compound; symmetry; theory; volume [Å3/atom]; lab value
monoclinic Tl₃Mg₂PaTe₆; C2/m; r2SCAN+rVV10; 32.4; -
monoclinic BaPdScSe₃; P2₁/m; r2SCAN+rVV10; 25.0; -
cubic Cs₂OsCl₆; Fm-3m; r2SCAN+rVV10; 28.8; -
Sr5Pd2Ag2; Cmce; DFT (r2SCAN); 31.2; -
monoclinic K₂BaThS₄; P2/m; r2SCAN+rVV10; 30.0; -
trigonal Ba₂Pd₁₂P₇; P-3; DFT (r2SCAN); 16.7; -
tetragonal LaSeF; -; DFT (r2SCAN); 20.6; -
rhombohedral Sr₇PoBr₁₂; R-3; r2SCAN+rVV10; 40.5; -
4H-BaCrO₃; P6₃/mmc; r2SCAN+U; 12.8; -
monoclinic Na₃Mn₂PuO₆; C2/m; r2SCAN+U; 12.3; -
monoclinic Cu₂Ag₅Au₅; C2/m; DFT (r2SCAN); 16.5; -
tetragonal HfZrPd; P4/mmm; DFT (r2SCAN); 19.6; -
rhombohedral KTl₂Pa₃S₈; R3m; r2SCAN+rVV10; 31.3; -
SrF2; P-62m; DFT (r2SCAN); 14.5; SrF2 (Fm-3m): volume = 16.26 Å³/atom (diffraction)
CsLuHgTe3; Cmcm; r2SCAN+rVV10; 35.8; -
monoclinic CmSiS₃; P2₁/c; DFT (r2SCAN); 22.1; -
orthorhombic NaCoPu₂N₄; Cmcm; DFT (r2SCAN); 14.9; -
hexagonal W₃MoTe₂Se₆; P-6m2; r2SCAN+rVV10; 21.8; -
orthorhombic Fe₈RhS₈; Fmmm; DFT (r2SCAN); 16.5; -
orthorhombic K₃(O₂)₂Cl; Immm; DFT (r2SCAN); 21.1; -
CaBiBS4; C2/m; r2SCAN+rVV10; 23.1; -
C14H20CoCuN4O12; P-1; r2SCAN+rVV10; 8.9; -
hexagonal FeNi; P6₃/mmc; DFT (r2SCAN); 11.2; FeNi (P4/mmm): volume = 11.49 Å³/atom (diffraction)
monoclinic Tl₂TeI₈; C2/m; r2SCAN+rVV10; 43.2; -